First-principles data

Sr$_5$Si$_3$ in I4/mcm, tetragonal
functional: DFT-r2SCAN
formation energy: -0.5 eV/atom
measured: formation enthalpy -350 kJ/mol, or -0.454 eV/atom (powder, 298 K, Knudsen effusion mass spectrometry and weight loss)